[GFN1-xTB (tight binding)] willemite-II Si₃N₄, [001] axis strained uniaxially by -1.5%: atomic volume = 10.4 Å3/atom; vs experiment: unstrained Si3N4 (P63/m): volume 10.40 Å³/atom (295 K, diffraction)
[MACE-MPA-0 (machine-learned potential)] Na4ZnPAs (space group R3m): single-crystal elastic constant C44 = 7.66 GPa, Poisson's ratio from the Hill-averaged bulk and shear moduli = 0.301, polycrystalline P-wave velocity = 4.371 km s⁻¹, vt (polycrystal) = 2.333 km s⁻¹, Debye temperature derived from elastic moduli = 262.0 K
[LDA] MnAu (space group Pm3̄m) (remark: not the ground state; without LO-TO splitting): highest phonon wavenumber at q = 0 (without LO–TO splitting) = 189 cm^-1
[PBE] Ti₃Nb₃Al₂C₄ (space group P3̄m1): atomic volume = 13.2 Å3/atom
[r²SCANh] LuIn₂GaO₆ (space group R3): calculated energy band gap = 3.85 eV
[rev-vdW-DF2] W₂SSe₃ (space group P6̄m2): atomic volume = 20.2 Å3/atom
[PBE] HfVO₄ (space group P4̄2₁m): ΔEf = -2.90 eV/atom
[PBE] Hf3Zr2N5 (space group R-3m): density of states N(E) averaged over approximately EF ± 0.2 eV = 0.334 states/eV per atom
[r²SCAN+rVV10] HfSeTe (space group P3̄m1) (remark: doubtful: it includes the strain energy of another functional's geometry): ΔEf = -1.08 eV/atom
[PBEsol] RuCo₂NiSi₈ (space group P2/m), (001) biaxial strain, ε = +1% (remark: doubtful: the average over energy may be far from the value at the Fermi level itself, and can even change the other way): density of states N(E) averaged over approximately EF ± 0.4 eV = 0.344 states/eV per atom
[MACE-MPA-0 (machine-learned potential)] MnCoNi₆ (space group Pmm2), [010] axis strained uniaxially by -1%: atomic volume = 11.1 Å3/atom
[HSE06+D3(BJ)-ATM] In2GaAlS6 (space group R3), R3 order with 12% unlike pairs: calculated energy band gap = 1.97 eV
[LDA] SnGe13 (space group Cm), -2% biaxial strain in the (010) plane (remark: doubtful: the gap is so narrow that the bands may be crossed or inverted): calculated direct gap Eg,dir = 0.263 eV
[PBE] GaAlO₃ (space group Cm), [100] axis strained uniaxially by +4.5%: strain energy Es = 9.719 meV/atom, uniaxial stress (+ tensile, − compressive) = 6.843 GPa
[PBEsol] β-NaFeO2-type ZnGeN₂: a = 5.447 Å, b = 6.412 Å, c-axis length = 5.189 Å, volumetric mass density = 6.085 g/cm³, mean nearest-neighbor separation = 1.899 Å, minimum distance from Zn to any other atom = 2.020 Å; vs experiment: a = 5.467, b = 6.446, c = 5.191 Å (powder XRD, on the paper's own axes)
[r²SCAN+rVV10] MgCu₂ (space group I4/mmm), [100] axis strained uniaxially by -1.5%: density of states N(E) averaged over approximately EF ± 0.2 eV = 0.302 states/eV per atom, mean magnitude of the group velocity on the Fermi surface = 10.97 10⁵ m/s
[PET-OMat-S (machine-learned potential)] AgCuCd (space group Imma), +1.5% uniaxial strain along [001], other dimensions held: strain energy Es = 1.113 meV/atom, uniaxial stress (+ tensile, − compressive) = 1.335 GPa
[WC] In₂AlNAs₂ (space group P3m1): density of states N(E) averaged over approximately EF ± 0.2 eV = 0.120 states/eV per atom
[PET-MAD-S 1.6 (machine-learned potential)] AuAg2CuIn (space group R3m): single-crystal elastic constant C44 = 30.79 GPa, Poisson's ratio from the Hill-averaged bulk and shear moduli = 0.413, polycrystalline P-wave velocity = 3.152 km s⁻¹, vt (polycrystal) = 1.212 km s⁻¹, Debye temperature derived from elastic moduli = 157.5 K
[rev-vdW-DF2] Pb₂SSe (space group P4/nmm), initialized as orthorhombic Pmn2_1: ΔEf = -0.61 eV/atom
[HSE06] ZrGe₂SiO₈ (space group C2), C2 ordered phase, 50% dissimilar pairs: calculated energy band gap = 5.91 eV
[HSE06] CaScBiTe₂Se₂ (space group P2/m): calculated direct gap Eg,dir = 1.584 eV
[PBE] CaHfH6 (space group R-3m): ΔEf = -0.29 eV/atom
[PET-MAD-S 1.6 (machine-learned potential)] Ni₄Bi₃Sb (space group P6̄m2), [11̄00] axis strained uniaxially by +3%: atomic volume = 19.0 Å3/atom